First-principles data

Task: estimate the PBEsol result for Ge1 O8 Sr1 Ta2 (space group C2/m, #12).
Answer: bulk modulus B0 50 GPa

Q: What does PET-OMat-S (machine-learned potential) give for Pd2 Ti3 Zr1 (space group Amm2, #38)?
A: The polycrystalline transverse sound velocity is 2.462 km/s and the elastic-constant Debye temperature TD is 318.9 K.

Q: What does PBEsol give for AgTlGeF6 (space group P312) (-3% biaxial strain in the (0001) plane)?
A: The calculated electronic band gap is 2.74 eV.

Q: What does LDA give for Pb1 Sn3 (space group Pm-3m, #221)?
A: The cell volume per atom is 26.5 Å³ per atom.

Q: What does HISS give for TaWSi2C4 (space group P3m1)?
A: The electronic DOS in a window of about ±0.2 eV centered on the Fermi energy is 0.216 states/eV per atom.

Q: What does r²SCAN+D3(BJ) give for Cl6 Cu2 Sn1 (space group R3, #146) (ε_biax = -1.5% in the (0001) plane)?
A: The cell volume per atom is 22.4 Å³ per atom.

Q: What does r2SCAN give for Ba1 Ga1 Pd1 Sr1 (space group R3m, #160) (under 2 GPa pressure)?
A: The lowest ω_opt(Γ) (< 0 if imaginary) is 52.65 1/cm.

Task: estimate the PET-OMat-S (machine-learned potential) result for Al2 C1 O1 (space group R-3m, #166) (remark: without LO-TO splitting).
Answer: highest phonon wavenumber at q = 0 (without LO–TO splitting) 735 1/cm

Q: What does r2SCAN give for CsAlS2 (space group C2/c)?
A: The crystallographic density Dx is 2.970 g/cm3, the lattice parameter a is 7.541 Å, the unit-cell parameter b is 12.40 Å, the c is 5.790 Å and the β angle of the conventional unit cell is 112.2 deg.

Q: What does vdW-DF3-opt2 give for Ba2NiHg (space group R3m) (on the lattice of Ba2NiZn)?
A: The electronic DOS in a window of about ±0.2 eV centered on the Fermi energy is 0.853 states/eV per atom and the average band velocity magnitude at EF is 2.891 10⁵ m/s.

Q: What does SOGGA give for Hf2 Se3 Te1 (space group P3m1, #156) (-2.25% [1-100] uniaxial strain, lateral dimensions fixed)?
A: The electronic DOS in a window of about ±0.2 eV centered on the Fermi energy is 0.197 states/eV per atom.

Q: What does evGW0@r²SCAN give for InAlTe2 (space group Cm)?
A: The calculated electronic band gap is 1.06 eV.

Task: estimate the r2SCAN result for Co1 Fe1 Pb1 Ta1 (space group F-43m, #216) (remark: without LO-TO splitting).
Answer: highest phonon wavenumber at q = 0 (without LO–TO splitting) 206 1/cm

Task: estimate the HSE06 result for Cu2 Ga3 Y1 (space group P6/mmm, #191).
Answer: calculated electronic band gap 0.00 eV

Measurements on unstrained Co4 Ga1 Y1 (alloy, P6/mmm) find an ordered moment of 1 μB (for Co, 293 K, neutron powder diffraction).
Task: estimate the rMS-RPBEl result for Co4 Ga1 Y1 (space group F-43m, #216) (-3% [001] uniaxial strain).
Answer: electronic DOS in a window of about ±0.2 eV centered on the Fermi energy 1.065 states/eV per atom, degree of spin polarisation around EF -47.23 %, largest on-site spin moment 1.449 μ_B, E(ε) − E(0) 1.208 meV/atom and σ (uniaxial, tension positive) -0.527 GPa

Q: What does GW (G₀W₀@r²SCAN) give for Ge1 K3 Se3 (space group C2/m, #12)?
A: The calculated direct gap Eg,dir is 3.783 eV.

Task: estimate the LDA result for Ag3 Au1 Se1 Te1 (space group R3, #146) (ε_biax = +0.8% in the (0001) plane) (remark: doubtful: the gap is so narrow that the bands may be crossed or inverted).
Answer: calculated direct gap Eg,dir 0.510 eV

Task: estimate the PBEsol result for Ti2CuAg3 (space group P-6m2) (-1.5% biaxial strain in the (11-20) plane).
Answer: lowest ω_opt(Γ) (< 0 if imaginary) 33.01 1/cm

Q: What does LDA give for Ga3 In2 P4 Sb1 (space group Cm, #8)?
A: The cell volume per atom is 23.2 Å³ per atom.

Task: estimate the r2SCAN result for As1 Ga3 Sb2 (space group Pmm2, #25).
Answer: cell volume per atom 26.7 Å³ per atom

Task: estimate the r2SCAN result for FeGaSi (space group F-43m) (on the lattice of FeGaGe) (remark: doubtful: the cells may be in different spin or electronic states, so their differences needn't come from the stated change; without LO-TO splitting).
Answer: highest phonon wavenumber at q = 0 (without LO–TO splitting) 295 1/cm

Q: What does r2SCAN give for Ag1 As2 Cu1 Sr2 (space group P-6m2, #187) (remark: doubtful: the gap is so narrow that the bands may be inverted)?
A: The hole effective mass (harmonic mean over directions) is 0.060 m0.

Q: What does PBEsol give for F6 Fe1 In1 (space group R-3, #148) (remark: not the ground state)?
A: The formation enthalpy is -2.30 eV atom⁻¹.

Q: What does r2SCAN give for Ag1 Ga1 W1 (space group P4/nmm, #129)?
A: The phonon contribution to the basal-plane electrical resistivity at 300 K is 27.89 μΩ cm, the phonon-limited resistivity along the c axis at 300 K is 58.95 μΩ cm, the EPC constant λ is 0.284 and the mean free path le of conduction electrons at 300 K is 9.967 nm.